Simulation summary

rVV10 predicts that SnBr3 (#12) has a theoretical minimum vertical band gap of 1.764 eV.
MACE-MPA-0+D3(BJ) (machine-learned potential) predicts that ZnCd3O4 (#215) (under biaxial strain of +0.5% in the (110) plane) (remark: without LO-TO splitting) has a maximum zone-center phonon frequency (no LO-TO splitting) of 487 cm⁻¹.
HSE06+D3(BJ) predicts that GaAuTe2 (#1) has a theoretical minimum vertical band gap of 1.342 eV.
rev-vdW-DF2 predicts that 2H-MoTe2 (P63/mmc) (+1% uniaxial strain along [11-20]) has a mean atomic volume of 25.8 Å³ per atom. Experiment gives unstrained MoTe2 (P63/mmc) a volume of 24.96 Å³/atom (diffraction).
r2SCAN+rVV10 predicts that Al2GaNiAu2Ti3 (#38) has a theoretical energy gap of 0.00 eV.
HSE06 gives Bi3In4N (#215) a theoretical energy gap of 0.00 eV.
HISS predicts that ScMgNS (#123) has a theoretical energy gap of 2.18 eV.
r2SCAN predicts that Li2B2ZrO6 (#166) has a theoretical minimum vertical band gap of 3.637 eV.
DD-PBE0 predicts that Ir4SO3Cl4 (#156) has a theoretical energy gap of 1.95 eV.
HSE06 gives CuRuSrSi2 (#119) an electronic DOS in a window of about ±0.2 eV centered on the Fermi energy of 0.487 states/eV per atom.
PBEsol predicts that Cu3AsTe4 (#121) has a mean atomic volume of 25.9 Å³ per atom.
AM05 gives In2GaZnAu4Ba2 (#21) a mean atomic volume of 24.4 Å³ per atom.
MACE-MPA-0 (machine-learned potential) predicts that Ga3Ba3Ge2SbO14 (#150) has a Voigt–Reuss–Hill shear modulus of 40.70 GPa, a polycrystalline Young's modulus (Hill) of 105.8 GPa, an elastic stiffness c11 of 129.1 GPa, an elastic stiffness c12 of 59.38 GPa, an elastic stiffness c13 of 64.67 GPa and an elastic stiffness c33 of 158.8 GPa.
DD-PBE0 predicts that RuLiF6 (#149) (under biaxial strain of +3% in the (11-20) plane) has a theoretical energy gap of 6.24 eV.
DD-PBE0 predicts that Al2GaN3 (#44) (at a pressure of 10 GPa) has a theoretical energy gap of 5.08 eV. When Al2GaN3 (alloy, P63mc) is measured, the band gap is 4.87 eV (film, optical transmittance and reflectance).
r2SCAN gives Ag4MgCaSe8 (#82) an E_form of -0.46 eV atom⁻¹.
HSE06 predicts that Sr2Ba2AsSbBr2 (#10) has a theoretical energy gap of 1.58 eV.
r2SCAN gives Al8P4As3Sb (P3m1) (-0.75% uniaxial strain along [11-20]) a strain energy of 0.487 meV/atom and a uniaxial stress (tension positive) of -0.931 GPa.
r2SCAN+D3(BJ)-ATM predicts that thortveitite (Sc2Si2O7) (under biaxial strain of +1.5% in the (100) plane) has an εs of 9.9.
r2SCAN predicts that MgAg2GeSe4 (I-4) (+0.8% uniaxial strain along [100]) has a strain energy of 0.136 meV/atom and a uniaxial stress (tension positive) of 0.214 GPa.
PET-MAD-S 1.6 (machine-learned potential) gives baddeleyite-type TaNO (under biaxial strain of -2% in the (001) plane) a strain energy of 16.04 meV/atom and a mean in-plane normal stress in the tension-positive convention of -12.25 GPa.
vdW-DF3-opt1 predicts that SrGeN2O8 (#12) has a mean atomic volume of 10.7 Å³ per atom.
CAM-B3LYP gives FeLaF6 (#225) (under biaxial strain of +0.8% in the (110) plane) a magnetization M of 0.62 μB/atom.
PBEsol gives In2ScAlN4 (#12) a frequency of the lowest Γ-point optical mode (negative values denote imaginary frequencies) of 129.0 cm⁻¹, a mean clamped-ion dielectric constant of 8.517, an isotropic average of the lattice thermal conductivity tensor at 300 K of 7.163 W m⁻¹ K⁻¹, an isotopically pure lattice thermal conductivity κ_pure at 300 K, averaged over x, y and z of 7.167 W m⁻¹ K⁻¹ and a direction-averaged n(0) of 2.918.
PBEsol gives La2NiCu (Amm2) an electronic DOS in a window of about ±0.2 eV centered on the Fermi energy of 1.002 states/eV per atom, an average Fermi velocity of 2.962 10⁵ m/s, a Voigt–Reuss–Hill shear modulus of 12.86 GPa, a polycrystalline Young's modulus (Hill) of 35.57 GPa, a Poisson's ratio (Hill) of 0.383 and a longitudinal sound speed in the polycrystalline material of 3.055 km/s.
PBEsol predicts that C15 Pt2Na (#227) has an E_form of -0.29 eV atom⁻¹.
PBEsol gives V2TaN3 (#155) a bulk modulus of 355 GPa.
r2SCAN gives GaBiS3 (P21/m) a hole effective mass (harmonic mean over directions) of 0.935 m_0 and a maximum zone-centre phonon frequency ω_max of the modelled cell of 343.7 cm⁻¹.
MACE-MPA-0+D3(BJ) (machine-learned potential) predicts that Cu2ZnBr4 (I-42m) has an elastic stiffness c44 of 17.32 GPa, a Poisson's ratio (Hill) of 0.309, a longitudinal sound speed in the polycrystalline material of 2.721 km/s, a transverse acoustic velocity vT in polycrystalline form of 1.431 km/s and a Debye temperature from elastic constants of 163.4 K.
GFN1-xTB (tight binding) gives SnGe3 (P-4m2) (+2.25% shear strain between [110] and [001]) a strain energy of 1.374 meV/atom and a tangential stress of 0.723 GPa.
PBEsol gives CuMoV2 (#225) an electronic DOS in a window of about ±0.2 eV centered on the Fermi energy of 1.271 states/eV per atom, a Voigt–Reuss–Hill shear modulus of 44.08 GPa, a polycrystalline Young's modulus (Hill) of 123.6 GPa, an elastic stiffness c11 of 240.9 GPa, an elastic stiffness c12 of 195.4 GPa and an elastic stiffness c44 of 68.43 GPa.
PET-MAD-S 1.6 (machine-learned potential) gives TiZr2C3 (#71) an E_form of -1.00 eV atom⁻¹.